Computed values

With PBE, we obtain for TaSbO5 (space group #10) a computed band gap Eg of 0.9 eV. Calculations on WGeSi (space group #107) (+1.5% biaxial strain in (001), no Poisson relaxation) with revPBE yield a computed band gap Eg of 0.0 eV. With HSEsol, we obtain for Y6AlN7 (space group #12) a computed band gap Eg of 1.3 eV. With r²SCAN, we obtain for ScIn2AlN4 (space group C2/m) a computed band gap Eg of 2.0 eV. Calculations on KBiO2 (space group #166) with LDA yield a computed band gap Eg of 0.8 eV. With PBEsol, we obtain for NaCuI2O6 (space group #7) a computed band gap Eg of 1.2 eV. When PbS0.5Se0.5 (alloy, Fm-3m) is measured, the band gap is 0.33 eV (300 K). Calculations on Pb2SSe (space group R-3m) with rSCAN yield a computed band gap Eg of 0.6 eV. Experimentally, MoSeS (P3m1) has an optical gap of 1.68 eV (film, 1 layer, photoluminescence). Calculations on molybdenum sulfide selenide (space group #164) (ε_[11-20] = -1%, uniaxial) with HSE06@PBE yield a computed band gap Eg of 1.1 eV. With HSE06@PBE, we obtain for ordered Ge0.5Si0.5O2 (space group #14) a computed band gap Eg of 5.0 eV. With PBE, we obtain for ordered Cd0.5Hg0.5Te (space group #115) (at 2 GPa) (remark: doubtful: so small a gap may close between the k-points) a computed band gap Eg of 0.1 eV. Calculations on TaWSe4 (space group #187) (under biaxial strain of +0.5% in the (0001) plane) with PBE+D3(BJ) yield a computed band gap Eg of 0.0 eV. As measured, CuScO2 (phase not stated) at ambient pressure has an optical gap of 3.3 eV. Calculations on copper scandium oxide (space group #160) (at 1.5 GPa) with TPSS yield a computed band gap Eg of 0.0 eV. With PBE, we obtain for Co3NiGeSi3 (space group #146) (under biaxial strain of +2% in the (0001) plane) a computed band gap Eg of 0.0 eV. With LDA, we obtain for a sheet of SnO2 a computed band gap Eg of 2.8 eV. With PBE+D3(BJ), we obtain for ordered AlP0.5As0.5 (space group #160) (+3.6% biaxial strain in (0001), no Poisson relaxation) a computed band gap Eg of 1.5 eV. Calculations on Ga2AlP3 (space group #44) with SCAN yield a computed band gap Eg of 1.8 eV. With PW91, we obtain for K2AgSbI6 (space group #225) (at 2 GPa) a computed band gap Eg of 0.2 eV. Measurements on Mo2S3Se (alloy, P63/mmc) find an optical gap of 1.79 eV (1 layer, photoluminescence). With PBE+D3(BJ), we obtain for Mo2S3Se (space group P3m1) a computed band gap Eg of 0.7 eV. Calculations on IrPt2NiSi4 (space group Pm) (-1.5% biaxial strain in the (100) plane) with r²SCAN yield a computed band gap Eg of 0.0 eV. In the lab, LiTaO3 (R3c) shows a band gap of 4.7 eV. With PBE0@PBE, we obtain for ferroelectric LiTaO3 (space group R3c) (started as R3c) a computed band gap Eg of 6.3 eV. With r²SCAN, we obtain for PbSc2B2O7 (space group R32) (+2% uniaxial strain along [0001]) a computed band gap Eg of 4.6 eV. With HSE06@PBE, we obtain for GaAlSe3 (space group C2/m) a computed band gap Eg of 0.9 eV. Calculations on Hf2SnO6 (space group P-3m1) with PBE yield a computed band gap Eg of 2.6 eV. When unstrained NiO (rocksalt (cubic), Fm-3m) is measured, the band gap is 4.3 eV. Calculations on NiO (space group P42/mmc) (-1% uniaxial strain along [100]) with LDA (VWN) yield a computed band gap Eg of 0.0 eV.